Ti3Se2S4 (C2/m) by rVV10 → incompressibility 40 GPa
HgTe (F-43m), -1% uniaxial strain along [110] by PET-MAD-S 1.6 (machine-learned potential) → cell volume per atom 35.5 Å³/atom [experiment: unstrained HgTe (F-43m): volume 34.01 Å³/atom (diffraction)]